DFT results

HSE12s+SOC gives MgSc2Zr (P4/mmm) a density of states N(E) averaged over approximately E_F ± 0.2 eV of 0.760 states/eV per atom and a Fermi velocity averaged over the Fermi surface of 2.858 10⁵ m/s. DFT (LDA) predicts that ordered Hf0.5Ti0.5Ge0.5Si1.5 (C2, No. 5) has a density of states N(E) averaged over approximately E_F ± 0.2 eV of 0.332 states/eV per atom. HISS predicts that Ta2MoN3 (R32) (+2% uniaxial strain along [0001], other dimensions held) has a density of states N(E) averaged over approximately E_F ± 0.2 eV of 0.318 states/eV per atom, an energy difference ΔE with respect to the unstrained lattice of 11.21 meV/atom and a longitudinal stress in uniaxial tension (+) or compression (−) of 16.89 GPa. rVV10 predicts that VN2S6 (R3) (+0.75% biaxial strain in the (0001) plane) has a density of states N(E) averaged over approximately E_F ± 0.2 eV of 0.430 states/eV per atom, an energy difference ΔE with respect to the unstrained lattice of 0.822 meV/atom and a mean biaxial stress (tension positive) of 0.983 GPa. r²SCAN+SOC predicts that A15 PtCr3 (Pm-3n, No. 223) (at 3 GPa) has a density of states N(E) averaged over approximately E_F ± 0.2 eV of 1.403 states/eV per atom. r²SCAN+D3(BJ)+SOC gives ordered InAs0.4Sb0.6 (R3m, No. 160) a density of states N(E) averaged over approximately E_F ± 0.2 eV of 0.022 states/eV per atom. hybrid DFT (HSE06) predicts that manganese monogermanide (P2_13, No. 198) has a density of states N(E) averaged over approximately E_F ± 0.2 eV of 0.372 states/eV per atom, a spin polarization near E_F of -14.40 % and a maximum spin magnetic moment on a single atom of 4.107 μB. Experiment gives it an ordered moment of 1.81 μB (B20, for Mn, neutron powder diffraction). HSEsol gives ZnAg2Au (I4/mmm, No. 139) a density of states N(E) averaged over approximately E_F ± 0.2 eV of 0.236 states/eV per atom and a Fermi velocity averaged over the Fermi surface of 14.81 10⁵ m/s. hybrid DFT (HSE06) gives PtRu3Y2 (R-3m, No. 166) a density of states N(E) averaged over approximately E_F ± 0.2 eV of 0.386 states/eV per atom. LAK gives Al2CuNiZn2Ti2 (P-4m2, No. 115) a density of states N(E) averaged over approximately E_F ± 0.2 eV of 0.474 states/eV per atom. DFT (PBEsol) gives CMo2 (P-3m1) (+1.5% biaxial strain in the (10-10) plane, other dimensions held) a density of states N(E) averaged over approximately E_F ± 0.2 eV of 0.500 states/eV per atom, a Fermi velocity averaged over the Fermi surface of 6.103 10⁵ m/s, an energy difference ΔE with respect to the unstrained lattice of 11.45 meV/atom and a mean biaxial stress (tension positive) of 9.609 GPa. HSEsol gives BaSbAs (P3m1) a density of states N(E) averaged over approximately E_F ± 0.2 eV of 0.161 states/eV per atom. PBEsol+SOC gives AuNiRh4 (P4/mmm, No. 123) a density of states N(E) averaged over approximately E_F ± 0.2 eV of 1.643 states/eV per atom. DFT (r2SCAN) predicts that CaAl3 (Fm-3m) (remark: doubtful) has a density of states N(E) averaged over approximately E_F ± 0.2 eV of 0.547 states/eV per atom and a Fermi velocity averaged over the Fermi surface of 8.466 10⁵ m/s. OFR2 gives Mg4RhCu (I422) (+2.25% shear strain between [110] and [001]) a density of states N(E) averaged over approximately E_F ± 0.2 eV of 0.244 states/eV per atom. SG4 predicts that PdPtNi2GeSi (P4mm) (-2.4% uniaxial strain along [110], other dimensions held) has a density of states N(E) averaged over approximately E_F ± 0.2 eV of 0.174 states/eV per atom, an energy difference ΔE with respect to the unstrained lattice of 8.403 meV/atom and a longitudinal stress in uniaxial tension (+) or compression (−) of -9.005 GPa.